Calculated properties

| Crystal | Symmetry | System | Functional | Result | experiment |
|---|---|---|---|---|---|
| B1 InN | - | - | PBE+D3(BJ) | density of states at the Fermi level 0.007 states/eV per atom | - |
| AlB2-type TiB<sub>2</sub> | P6/mmm | - | WC | volume per atom 8.4 Å³/atom | volume = 8.59 Å³/atom (diffraction) |
| Sc<sub>2</sub>InGaO<sub>6</sub> | R3 | +0.5% (0001) biaxial strain | MACE-MPA-0 (machine-learned potential) | strain energy per atom 0.621 meV/atom; average in-plane normal stress (+ tensile, − compressive) 1.661 GPa | - |
| PbSnS<sub>2</sub> | P4/mmm | - | DFT (PBEsol) | E − E(R-3m ordering) 2.921 meV/atom | - |